Simulation summary

| Compound | Symmetry | Case | Method | Remark | Electron affinity [eV] | measured |
|---|---|---|---|---|---|---|
| Fr4OCl2 | I4/mmm | (100) surface, 5.8 Å film | HSE06 | - | 1.1 | - |
| CaO4Cl2 | Ccce | sheet, 1 layer | rVV10 | - | 2.3 | - |
| AuSr₂Sb | Fm3̄m | (110)-oriented surface, t_film = 13.7 Å | HISS+SOC | - | 2.8 | - |
| Pb₂UTeO₈ | P2₁/c | (001)-oriented surface, t_film = 7.9 Å | HISS | - | 2.7 | - |
| MoCoSi | F-43m | (110) surface, 7.8 Å film | PBEsol | - | 4.8 | - |
| CrAgSrTe₃ | P2₁/m | (010)-oriented surface, t_film = 8.4 Å | r2SCAN | - | 4.5 | - |
| PtSnS₃Se | Cm | ultrathin sheet, thickness of 2 layers | rVV10 | doubtful | 5.2 | - |
| gamma-InSe | R3m | ultrathin sheet, 1 layer thick | r²SCAN+D3(BJ) | - | 4.2 | InSe (layered, R3m): electron affinity = 4.45 eV (few layers) |